formula; space group; system; theory; result; experiment
In3GaAl3Sb7 (indium gallium aluminum antimonide); #160; -; MACE-MPA-0 (machine-learned potential); bulk modulus B 45 GPa; -
ordered Mn3Ga0.5Al0.5; #65; (001) biaxial strain, ε = +2.4%; DFT-PBEsol; "lattice parameter along the a axis 5.398 angstrom; unit-cell edge length b 7.040 angstrom; lattice constant c 5.208 angstrom; crystallographic density D_x 7.155 g/cm3; mean NN distance 2.571 angstrom; minimum first-shell coordination distance d_min of Ga 2.571 angstrom"; -
SnGe2 (tin germanide); #12; (001) biaxial strain, ε = +3%; DFT-PBEsol; atomic volume 27.6 Å³ per atom; -
Ti4IrAu3; P4/mmm; -; MACE-MPA-0 (machine-learned potential); wavenumber of the lowest-lying optical phonon at the Brillouin zone centre (negative if imaginary) -77.18 cm^-1; -
germanium monosulfide; #186; -; rev-vdW-DF2; relative energy E_rel (reference: Pnma structure) 202.6 meV/atom; -
Y2Sc3N5 (yttrium scandium nitride); #12; +1.2% shear deformation between [001] and [010]; DFT-PBE; "mean NN distance 2.262 angstrom; minimum first-shell coordination distance d_min of Y 2.335 angstrom; longest Y bond length in the first coordination shell 2.451 angstrom"; -
ordered In0.2Al0.8P0.4As0.6; #160; +2% uniaxial strain parallel to [0001]; LAK; harmonic mean of the directional hole effective masses 0.329 m_e; -
AgInSnO4 (silver indium tin oxide); #26; -; MACE-MPA-0 (machine-learned potential); "polycrystalline shear modulus in the Voigt-Reuss-Hill approximation 19.38 GPa; E_VRH 54.53 GPa; ν_VRH 0.407; polycrystalline longitudinal elastic wave velocity v_l 4.180 km/s; transverse wave speed c_T in a polycrystalline solid 1.655 km/s; Debye characteristic temperature from elastic data 233.9 K"; -
ordered MoSSe0.25Te0.75; #6; -; r²SCAN+D3(BJ); atomic volume 21.4 Å³ per atom; -
aluminum telluride; #146; +4.5% shear deformation between [1-100] and [0001]; HSE06@PBE; theoretical lowest direct band-gap energy E_dir 1.298 eV; unstrained Al2Te3 (hexagonal, P63mc): band gap 2.2 eV
Mg3WO6; R-3; -; HSE03; theoretical lowest direct band-gap energy E_dir 4.397 eV; -
intermetallic MnFePt2; #119; -; WC; "mean density of states in a window of roughly ±0.2 eV centred on E_F 0.669 states/eV per atom; average Fermi velocity 3.313 10⁵ m/s; spin polarization P close to the Fermi level 54.13 %; highest spin magnetic moment among all atomic sites 3.413 Bohr magnetons"; -
ordered Sc0.5In0.5N; #166; (10-10) biaxial strain, ε = +1%; MACE-MPA-0 (machine-learned potential); wavenumber of the lowest-lying optical phonon at the Brillouin zone centre (negative if imaginary) 82.91 cm^-1; -
ordered Mg0.5Cd0.5S0.5Te0.5; #160; +1% biaxial (11-20) strain at constant perpendicular cell length; DFT-PBE; theoretical band-gap energy 0.69 eV; -
germanium ditelluride; #137; -; DFT-HSE06; theoretical band-gap energy 0.00 eV; GeTe2 (phase not stated): optical gap 0.82 eV (film, annealed at 100 °C, partly crystallised, Tauc plot)
wurtzite cadmium sulfide; -; -; WC; theoretical band-gap energy 1.06 eV; band gap 2.42 eV (wurtzite, at Γ)
PBr3; P63; -; DFT (LDA); theoretical lowest direct band-gap energy E_dir 2.925 eV; -
cubic calcium titanate; -; -; DFT-PBEsol; "polycrystalline shear modulus in the Voigt-Reuss-Hill approximation 110.8 GPa; E_VRH 278.0 GPa; stiffness matrix element C11 365.8 GPa; stiffness matrix element C12 100.4 GPa; stiffness matrix element C44 98.21 GPa"; CaTiO3 (Pnma): shear modulus 106 GPa (ultrasonic interferometry)
K2PtCl4; P4/mmm; -; DFT-PBE; wavenumber of the lowest-lying optical phonon at the Brillouin zone centre (negative if imaginary) 69.00 cm^-1; -
lithium hexafluoromanganate(IV); #136; -; DFT-r2SCAN; atomic volume 10.1 Å³ per atom; Li2MnF6 (P-3m1): volume 10.44 Å³/atom (diffraction)
Rb2SrCaBr6; P21/c; on the lattice of Rb2SrPbBr6; DFT-PBE; theoretical band-gap energy 4.38 eV; -
CoVO4 (cobalt vanadium oxide); #65; (010) biaxial strain, ε = +1%; DFT (LDA); mean density of states in a window of roughly ±0.2 eV centred on E_F 0.513 states/eV per atom; -
Sc2YInO6; R3; -; DFT-r2SCAN; "lattice parameter along the a axis 5.498 angstrom; lattice constant c 14.49 angstrom; crystallographic density D_x 5.116 g/cm3; mean NN distance 2.094 angstrom; minimum first-shell coordination distance d_min of Sc 2.062 angstrom; longest Sc bond length in the first coordination shell 2.211 angstrom"; -
Cd6S3SeTe2; #156; -; Stillinger-Weber (force field); "polycrystalline shear modulus in the Voigt-Reuss-Hill approximation 28.67 GPa; E_VRH 72.50 GPa; stiffness matrix element C11 87.70 GPa; stiffness matrix element C12 32.24 GPa; stiffness matrix element C13 30.57 GPa; stiffness matrix element C33 99.95 GPa"; -